First-principles data

- PbMgP$_2$ in I$\bar{4}$2d, +2.4% uniaxial strain parallel to [001]: DFT (PBEsol) electron band mass 0.05 m0
- calcite-type iron borate, +2% uniaxial strain parallel to [0001]: r2SCAN meta-GGA V/N 9 Å^3/atom [experiment: unstrained FeBO3 (R-3c): volume = 8.95 Å³/atom (diffraction)]
- HfAc$_2$N$_2$S$_2$ in I4/mmm, +3% [001] uniaxial strain, lateral dimensions fixed: r2SCAN meta-GGA (remark: doubtful) hole effective mass (harmonic mean over directions) 0.385 m0
- Cu$_2$Cd$_3$Ca$_2$ in C2/m: r2SCAN meta-GGA unit cell dimension a 10.25 Å, b lattice parameter 4.359 Å, length of lattice vector c 7.487 Å, crystallographic density D$_x$ 5.941 g/cm^3, avg. NN distance r$_{NN}$ 2.775 Å, β angle of the conventional unit cell 114.5 degrees
- NbCo$_2$Ge$_2$ in I4/mmm: DFT (PBEsol) bulk modulus 198 GPa
- Cr$_6$ZrGe$_6$ in P6/mmm, -2.25% uniaxial strain parallel to [0001]: PET-OMat-S (machine-learned potential) V/N 14 Å^3/atom
- silicon monoselenide in Cmc2$_1$: rev-vdW-DF2 shear modulus (VRH average) 19.15 GPa, Hill Young's modulus E$_H$ 46.66 GPa, Voigt-Reuss-Hill Poisson ratio ν$_{VRH}$ 0.218
- BiF$_4$ in P1: r²SCAN+D3(BJ) crystallographic density D$_x$ 6.616 g/cm^3, avg. NN distance r$_{NN}$ 2.056 Å, unit cell dimension a 4.577 Å, b lattice parameter 4.578 Å, length of lattice vector c 7.126 Å, average first-shell bond length around the Bi site 2.080 Å